Computed values

- tungsten molybdenum selenide WMoSe4 (P-6m2, no. 187), (0001)-plane biaxial strain: +0.8%: DFT-PBEsol calculated smallest direct gap 1.195 eV [measured: unstrained WMoSe4 (alloy, P63/mmc): smallest direct gap = 1.6 eV (80 K, reflectance)]
- molybdenum rhenium sulfide Mo3ReS8 (Imm2, no. 44): DFT-PBEsol calculated band gap 0.00 eV